1. Pt<sub>2</sub>Zr<sub>3</sub>Mg in P4/mmm: r2SCAN meta-GGA atomic volume 19.4 Å³ per atom
2. MoW<sub>2</sub>Se<sub>6</sub> in P-6m2, at 2 GPa: PET-OMat-S+D3(BJ) (machine-learned potential) atomic volume 19.7 Å³ per atom
3. Ir2PdSi2 in P4/mbm: r2SCAN meta-GGA atomic volume 13.7 Å³ per atom
4. ordered Ba<sub>0.5</sub>Sr<sub>0.25</sub>Ca<sub>0.25</sub>Se<sub>0.75</sub>S<sub>0.25</sub> in Pm: r2SCAN meta-GGA atomic volume 31.6 Å³ per atom
5. SrZnSn in P-6m2: r2SCAN+D3(BJ)-ATM atomic volume 28.1 Å³ per atom
6. ordered MgTe<sub>0.25</sub>Se<sub>0.25</sub>S<sub>2.5</sub> in P-1: DFT (PBEsol) atomic volume 20.7 Å³ per atom
7. HfPbS<sub>3</sub> in R-3: SevenNet-l3i5 (machine-learned potential) atomic volume 25.3 Å³ per atom; vs experimental value: HfPbS3 (Pnma): volume 23.40 Å³/atom (diffraction)
8. CaCoSb2 in P4/nmm, at 2 GPa: DFT-LDA atomic volume 20.8 Å³ per atom
9. GaTaZrC in P-3m1, ordered P-3m1 structure with 0% unlike-atom pairs: r2SCAN meta-GGA atomic volume 15.5 Å³ per atom
10. AgZn5 in Cmmm, +2.4% biaxial strain in the (001) plane: r2SCAN meta-GGA atomic volume 14.8 Å³ per atom
11. Ga6AlBN4As4 in P1: r2SCAN meta-GGA atomic volume 15.6 Å³ per atom
12. Fe<sub>3</sub>NiO<sub>6</sub> in Cmmm: HSE06 hybrid DFT atomic volume 10.4 Å³ per atom
13. ordered Mg<sub>0.2</sub>Cd<sub>0.4</sub>Hg<sub>0.4</sub>Se in R3m: PET-OMat-S+D3(BJ) (machine-learned potential) atomic volume 28.4 Å³ per atom
14. GaZn<sub>2</sub>Y<sub>3</sub> in P-3m1: HSEsol atomic volume 22.2 Å³ per atom
15. InGa2Al2P5 in I-4m2: HSE06 hybrid DFT atomic volume 21.4 Å³ per atom
16. ordered Mg<sub>0.4</sub>Hg<sub>0.4</sub>Zn<sub>0.2</sub>Te in R3m, ordered R3m structure with 12% unlike-atom pairs: DFT (PBEsol) atomic volume 32.8 Å³ per atom
17. GaBPAs in R3m, (0001) biaxial strain, ε = +2.4%: BEEF-vdW atomic volume 18.2 Å³ per atom
18. InCuPd<sub>2</sub> in P4/mmm: DFT (PBEsol) atomic volume 14.9 Å³ per atom
19. CuPN2 in I-42d, -1.2% biaxial strain in the (001) plane: PET-MAD-S 1.6 (machine-learned potential) atomic volume 9.4 Å³ per atom
20. PbHfZn<sub>2</sub>O<sub>6</sub> in R3: r2SCAN meta-GGA atomic volume 11.9 Å³ per atom
21. CrTiB<sub>4</sub> in P6/mmm: r2SCAN meta-GGA atomic volume 8.0 Å³ per atom
22. LuTeF in Cmcm: rev-vdW-DF2 atomic volume 23.3 Å³ per atom
23. RuScBa<sub>2</sub>O<sub>6</sub> in Fm-3m: HSE06 hybrid DFT (remark: not the ground state) atomic volume 13.4 Å³ per atom
24. SnPb<sub>3</sub>S<sub>4</sub> in C2/m, ordered C2/m structure with 46% unlike-atom pairs: SOGGA atomic volume 24.8 Å³ per atom
25. FePSe in P21/c, +0.75% uniaxial strain along [001]: DFT (PBEsol) atomic volume 14.2 Å³ per atom
26. Au<sub>6</sub>Si<sub>2</sub>O<sub>7</sub> in P2/c: r2SCAN meta-GGA atomic volume 14.2 Å³ per atom
27. Zn<sub>4</sub>Ag<sub>3</sub>CuLi in Imm2, (010) biaxial strain, ε = +1%: GAM atomic volume 16.5 Å³ per atom
28. Zr4O2SbS in P-6m2: r2SCAN+SOC atomic volume 16.2 Å³ per atom
29. La2MnZnAs2S2 in P-4m2, -0.5% biaxial strain in the (100) plane: DFT (PBEsol) atomic volume 21.9 Å³ per atom
30. Al<sub>2</sub>AgSe<sub>4</sub> in P-42m: r2SCAN meta-GGA atomic volume 25.4 Å³ per atom
31. CoNiV2Sb4 in P-3m1, -1.5% biaxial strain in the (0001) plane: DFT (PBEsol) atomic volume 17.5 Å³ per atom
32. Cu2InSn in Pmmn, started as Pmmn: PET-OMat-S (machine-learned potential) atomic volume 19.2 Å³ per atom